## TiAl3 (Fmmm)
DFT-PBEsol results
density of states within about 0.4 eV of the Fermi energy: 0.463 states/eV per atom
Hill shear modulus: 93.96 GPa
Hill-averaged Young's modulus: 220.2 GPa
νH: 0.172
aggregate compressional wave velocity VP: 8.309 km/s
polycrystalline shear wave velocity: 5.231 km/s
expt.: TiAl3 (I4/mmm): Poisson's ratio = 0.18; TiAl3 (tI8, I4/mmm): shear modulus = 93 GPa (polycrystal, average of single-crystal constants); TiAl3 (I4/mmm): Young's modulus = 215 GPa

## AlCu (P63/mmc)
DFT-PBEsol results
phonon contribution to the basal-plane electrical resistivity at room temperature: 8.726 uOhm cm
phonon resistivity ρph parallel to c at room temperature: 7.178 uOhm cm
e-ph coupling constant: 0.277
electron mean free path at room temperature: 17.23 nm
expt.: AlCu (C2/m): resistivity = 8.7 μΩ cm (295 K)

## RhAl3 (Pm-3m)
DFT (LDA) results
νH: 0.348
aggregate compressional wave velocity VP: 6.375 km/s
polycrystalline shear wave velocity: 3.077 km/s
elastic-constant Debye temperature TD: 428.1 K

## zinc-blende CdTe (F-43m), uniaxially strained by -3% along [111]
DFT-PBEsol results
calculated energy gap: 0.56 eV
expt.: unstrained CdTe (F-43m): band gap = 1.5 eV (bulk)

## wurtzite SiGe (P63mc), -1.6% biaxial strain in the (0001) plane
HSE06@PBE results
calculated lowest direct bandgap: 1.384 eV

## rock-salt ZnTe (Fm-3m)
DFT-PBEsol results
remark: without LO-TO splitting
highest phonon wavenumber at q = 0 (without LO–TO splitting): 86 cm^-1
expt.: ZnTe (F-43m): highest zone-centre phonon = 176.8 cm⁻¹ (inelastic neutron scattering at room temperature)

## hexagonal La2O2S (P-3m1), under biaxial strain of +1.6% in the (0001) plane
DFT (r2SCAN) results
relative change in the (0001) interplanar spacing: -1.370 %

## GaBP2 (P-4m2)
PET-OMAD-S (machine-learned potential) results
bulk elastic modulus: 115 GPa

## ordered Sn0.5Ge0.5O2 (Cmmm)
DFT (LDA) results
calculated lowest direct bandgap: 0.873 eV

## LaAl6 (Pm-3m)
DFT-PBE results
formation enthalpy: 0.51 eV atom⁻¹

## rutile-type IrO2, external pressure of 3 GPa
DFT (LDA) results
volume per atom: 10.2 Å³ per atom
expt.: IrO2 (P42/mnm) at ambient pressure: volume = 10.68 Å³/atom (diffraction)

## W7Ta (Pm-3)
DFT (r2SCAN) results
room-temperature resistivity: 22.1 uOhm cm

## ScAgS2 (P3m1)
DFT-PBEsol results
lowest Γ-point phonon frequency excluding acoustic modes (imaginary reported as negative): 60.81 cm^-1
average high-frequency dielectric constant: 8.896
directionally averaged long-wavelength refractive index: 2.983

## rock-salt LaSe (Fm-3m), +0.5% biaxial strain in the (001) plane
DFT-PBEsol results
crystallographic density Dx: 6.577 g/cm3
average nearest-neighbor distance: 3.007 angstrom
min. Se–1NN distance: 3.007 angstrom
maximum first-shell bond length around selenium: 3.025 angstrom
relative change in the (001) interplanar spacing: -0.098 %

## wurtzite ZnO, under biaxial strain of -1.5% in the (0001) plane
PBEsol on HSE06 bands + spin-orbit coupling results
electron mobility averaged over all directions at room temperature: 312.6 cm²/(V s)
electron mobility (strain-plane average, 300 K): 326.4 cm²/(V s)
μe at room temperature (⊥ strained plane): 285.0 cm²/(V s)
expt.: unstrained ZnO (zincite, P63mc): electron mobility = 200 cm²/(V s) (lattice mobility)

## NaCl-type CaSe
DFT (r2SCAN) results
volume per atom: 26.2 Å³ per atom